Cl2Cs2F4Rh (I4/mmm, no. 139), (100) facet, slab thickness = 3.5 Å; HSE; highest spin magnetic moment among all atomic sites: 0.703 μ_B
rhombohedral FNdO (R-3m, no. 166); N12; highest spin magnetic moment among all atomic sites: 2.881 μ_B
CoMn2O6 (C2/m, no. 12), 2D sheet, layer count 2; r²SCAN+D3(BJ) (remark: not the ground state); highest spin magnetic moment among all atomic sites: 2.688 μ_B
Cl4Cs2I2Mo (I4/mmm, no. 139); BEEF-vdW; highest spin magnetic moment among all atomic sites: 1.687 μ_B
cubic perovskite Cl3MnTl (Pm-3m, no. 221); GGA-PBEsol; highest spin magnetic moment among all atomic sites: 4.266 μ_B [measured: Cl3MnTl (phase not stated): ordered moment = 4.7 μB (for Mn, 77 K)]
AlCrF6 (R-3, no. 148); optB88-vdW; highest spin magnetic moment among all atomic sites: 2.719 μ_B
MgFeAlO4 (Imma); optPBE-vdW (remark: not the ground state); highest spin magnetic moment among all atomic sites: 3.925 μ_B
Ca3MnO6Zn (R-3c, no. 167); vdW-DF (remark: not the ground state); highest spin magnetic moment among all atomic sites: 2.581 μ_B [measured: ordered moment = 2.43 μB (for Mn, neutron powder diffraction)]
cubic spinel CuO4Rh2; HISS (remark: doubtful: this method may have relaxed the cell to another structure than the given one); highest spin magnetic moment among all atomic sites: 0.801 μ_B [measured: CuO4Rh2 (I41/amd): ordered moment = 0.56 μB (for Cu, reduced by quantum fluctuations, at 4 K, by neutron diffraction, on a powder)]
O5Ta2 (Pmmn, no. 59), Cr substitutional on Ta, 12.5% Cr substitution; r²SCAN (remark: doubtful: differences from other cells or methods may come from unequal k-meshes, smearings or other settings); highest spin magnetic moment among all atomic sites: 0.944 μ_B
BiMnSe3 (P2_1/m, no. 11), (010) facet, slab thickness = 5.5 Å; HISS; highest spin magnetic moment among all atomic sites: 3.998 μ_B
NiGaO3, (001) film, about 9 Å thick ({0001} on the underlying hexagonal axes), with Sc for the outermost Ga; SCAN+rVV10; highest spin magnetic moment among all atomic sites: 1.465 μ_B
NbSi15N16O8 (P1); GGA-PBEsol; highest spin magnetic moment among all atomic sites: 0.446 μ_B
ordered Ba0.5Sr0.5Te (R3m, no. 160), neutral Te vacancy (site 2 of 2), 28 atoms/cell; HSE; highest spin magnetic moment among all atomic sites: 0.000 μ_B
Li3Ni2O6Sb (C2/m, no. 12), (010) facet, slab thickness = 4.5 Å; GGA-PBEsol; highest spin magnetic moment among all atomic sites: 1.362 μ_B
CrS3Sb (Pnma, no. 62), (001) facet, slab thickness = 18.8 Å; GGA-PBEsol; highest spin magnetic moment among all atomic sites: 2.770 μ_B